Compound, Symmetry, System, Functional, Remark, Result, experiment
monoclinic potassium iridium bromide K2IrBr6, C2/m, "Br(Ir)×, periodic cell with 36 atoms", LDA, -, DOS within ~0.4 eV of EF 0.526 states/eV per atom; maximum local spin moment 0.002 Bohr magnetons, -
L10 NiFe, P4/mmm, -, HSE06, doubtful: it relaxed to a cell whose proportions differ from the given one's by over 8%, DOS within ~0.4 eV of EF 0.296 states/eV per atom; near-EF spin polarization -26.98 %; maximum local spin moment 3.431 Bohr magnetons, "NiFe (alloy, Fm-3m): ordered moment 2.6 μB (for Fe, neutron diffuse scattering)"
trigonal Ta2Nb2CN3, P-3m1, -, r²SCAN, -, DOS within ~0.4 eV of EF 0.359 states/eV per atom, -
tetragonal intermetallic Fe2Co3Pd3, P-4m2, "V(Co)× (next to 2 Co, 4 Fe and 6 Pd), periodic cell with 32 atoms", r²SCAN, -, DOS within ~0.4 eV of EF 0.643 states/eV per atom; near-EF spin polarization -60.05 %; net spin magnetic moment per cell 49.71 Bohr magnetons; maximum local spin moment 3.389 Bohr magnetons, -
Mn2PdAu3, Cmmm, -, r²SCAN, -, DOS within ~0.4 eV of EF 0.372 states/eV per atom; maximum local spin moment 4.379 Bohr magnetons, -
RaPtBiO6, P312, "neutral O vacancy, 27-atom cell", PBEsol, doubtful: the cell isn't fully relaxed, DOS within ~0.4 eV of EF 0.508 states/eV per atom, -
tetragonal lanthanum nickel germanide LaNiGe3, I4mm, "Al(Ge) (5-fold site), 1-in-15 replacement", HSE06, -, DOS within ~0.4 eV of EF 0.236 states/eV per atom, -
orthorhombic intermetallic LaCuAu2, Cmcm, -, PBEsol, -, DOS within ~0.4 eV of EF 0.462 states/eV per atom; VRH shear modulus G 23.64 GPa; VRH-averaged elastic modulus E 65.19 GPa; highest Γ-point phonon frequency of the simulation cell 163.9 1/cm; excess enthalpy over a mechanical mixture of P63/mmc LaAu3 and P63/mmc LaCu3 -27.33 meV atom⁻¹; νH 0.379, -
tetragonal titanium copper germanide TiCu2Ge, P4/mmm, "O(i)×, periodic cell with 32 atoms", PBEsol, -, DOS within ~0.4 eV of EF 0.477 states/eV per atom, -
4Hb-TaS2, P6_3/mmc, "Ge(Ta) (site 1 of 2), 1-in-12 replacement", optB88-vdW, -, DOS within ~0.4 eV of EF 0.500 states/eV per atom, -
rhombohedral Pb2AsI, R3m, "Sn(As), 1-in-7 replacement", HSE06, -, DOS within ~0.4 eV of EF 0.104 states/eV per atom, -
hexagonal intermetallic Sr4Mg3, P6/mmm, "O(i)×, periodic cell with 42 atoms", rev-vdW-DF2, -, DOS within ~0.4 eV of EF 1.040 states/eV per atom, -
D03 Fe3Ge, -, "Au(Fe) (next to 8 Fe), 1-in-24 replacement", r²SCAN, -, DOS within ~0.4 eV of EF 0.720 states/eV per atom; near-EF spin polarization -45.49 %; net spin magnetic moment per cell 51.79 Bohr magnetons; maximum local spin moment 2.621 Bohr magnetons, -
cubic intermetallic CaLaInSn, F-43m, "Sn(i)×, periodic cell with 32 atoms", AM05, -, DOS within ~0.4 eV of EF 0.661 states/eV per atom, -
Ta3W4Mo, P4/mmm, "Bi substituting for Ta (site 2 of 2), 1 in 12", optB86b-vdW, -, DOS within ~0.4 eV of EF 0.590 states/eV per atom, -
Pt3Cu8, C2/m, "neutral Cu-on-Pt antisite (next to 11 Cu and 1 Pt), 33-atom cell", HSEsol, "doubtful: the k-mesh, or the interpolation on it, may be too coarse", DOS within ~0.4 eV of EF 0.221 states/eV per atom, -
hexagonal intermetallic LaRh3Ga2, P6/mmm, -, PBEsol, -, DOS within ~0.4 eV of EF 0.529 states/eV per atom, -
ZrSnS2Te2, P-3m1, "neutral S vacancy, 24-atom cell", r2SCAN+D3(BJ), -, DOS within ~0.4 eV of EF 0.468 states/eV per atom, -
rhombohedral potassium ruthenium oxide KRuO3, R-3m, -, SCAN+rVV10, -, DOS within ~0.4 eV of EF 0.372 states/eV per atom, -
D022 NbAl3, -, -, AM05, -, DOS within ~0.4 eV of EF 0.178 states/eV per atom, -
tetragonal rhodium platinum nickel germanide RhPtNi2Ge2, P4mm, "Rh(Ni)×, periodic cell with 24 atoms", PBEsol, -, DOS within ~0.4 eV of EF 0.544 states/eV per atom, -
tetragonal intermetallic Ag9Ga2Sn, P4/mmm, -, PBEsol, doubtful, DOS within ~0.4 eV of EF 0.332 states/eV per atom, -
L1₂-ordered Pt3Ag, -, "Li(Pt), 1-in-24 replacement", rev-vdW-DF2, -, DOS within ~0.4 eV of EF 0.894 states/eV per atom, -
Ti6CoSb2, P-62m, "neutral Sb vacancy, 27-atom cell", HSE03, -, DOS within ~0.4 eV of EF 0.859 states/eV per atom, -